DFT results

[HSE06@PBE] orthorhombic diyttrium triselenide (space group Pnma, orthorhombic), biaxial ε_∥ = +2%, (001) plane: calculated E_g = 1.2 eV
[HSE06@PBE] InGa3Se4 (space group Cm): calculated E_g = 1.4 eV
[r2SCAN meta-GGA] orthorhombic ordered Hf0.5Zr0.5O2 (space group Pmmn, orthorhombic), biaxial ε_∥ = -0.75%, (001) plane: calculated E_g = 4.8 eV
[r2SCAN meta-GGA] orthorhombic AlN3ScY (space group Imm2, orthorhombic): calculated E_g = 0.9 eV
[PBE0@PBE] monoclinic HfN4Si2 (space group Cc, monoclinic): calculated E_g = 3.8 eV
[DFT-LDA] trigonal S2SnTe2W (space group P3m1, trigonal): calculated E_g = 0.0 eV
[r2SCAN meta-GGA] orthorhombic Ag2AuCo (space group Pmm2, orthorhombic), spin polarisation off: calculated E_g = 0.0 eV
[r2SCAN meta-GGA] monoclinic Pb5Se6Sn (space group P2/m, monoclinic), +1.6% (010) biaxial strain, out-of-plane dimension fixed: calculated E_g = 0.3 eV
[GGA-PBEsol] tetragonal CoFe4Ni3 (space group I4/mmm, tetragonal), +3% [001] uniaxial strain, lateral dimensions fixed: calculated E_g = 0.0 eV
[GGA-PBEsol] hexagonal MoN6Nb2Ta2V (space group P-6, hexagonal): calculated E_g = 0.0 eV
[HSE06@PBE] tetragonal ordered Si0.5Ge0.5 (space group I-4m2, tetragonal), +2% axial strain in the [110] direction: calculated E_g = 0.9 eV; vs measured: Si0.5Ge0.5 (alloy, amorphous): optical gap = 1.43 eV (film, hydrogenated a-Si,Ge:H, about 50 at.% Ge, magnetron sputtered, Tauc plot)
[GGA-PBE] trigonal As2B3GaSb2 (space group P3m1, trigonal), +0.8% axial strain in the [0001] direction: calculated E_g = 0.0 eV
[GGA-PBEsol] LaYO3 (space group P3m1): calculated E_g = 4.0 eV
[DFT-LDA] orthorhombic zirconium(IV) oxide (space group Pca2_1, orthorhombic), biaxial ε_∥ = +1%, (100) plane: calculated E_g = 3.6 eV; vs measured: unstrained ZrO2 (phase not stated): band gap = 5.8 eV
[GGA-PBE] rock-salt NaBr (space group Fm-3m): calculated E_g = 4.0 eV; vs measured: band gap = 7.1 eV
[r²SCAN+rVV10] rhombohedral CdHg3Mg2O6 (space group R3, rhombohedral), biaxial ε_∥ = -1%, (0001) plane: calculated E_g = 0.0 eV
[GW (G0W0 from LDA)] Na3ClI2 (space group P-3m1), -1.5% biaxial strain in the (0001) plane: calculated E_g = 5.1 eV
[PBE0] tetragonal O6SnSr2Ti (space group P4/mmm, tetragonal): calculated E_g = 4.1 eV
[DFT-LDA] rhombohedral Cu3LaS3 (space group R-3, rhombohedral): calculated E_g = 1.0 eV
[HSE06 hybrid DFT] rhombohedral ordered ScAl0.5Ga0.5O3 (space group R3, rhombohedral), biaxial ε_∥ = +1.2%, (0001) plane: calculated E_g = 6.3 eV
[HSE06 hybrid DFT] cubic Hf3O8Si (space group P-43m, cubic): calculated E_g = 5.9 eV
[GGA-PBEsol] orthorhombic ordered Ta0.2Nb0.8 (space group Fmmm, orthorhombic): calculated E_g = 0.0 eV
[HSE06 hybrid DFT] In4PO4I (space group C2/m): calculated E_g = 0.0 eV
[GGA-PBE] monoclinic CoFe2Mn (space group P2/m, monoclinic), biaxial ε_∥ = -2%, (001) plane: calculated E_g = 0.0 eV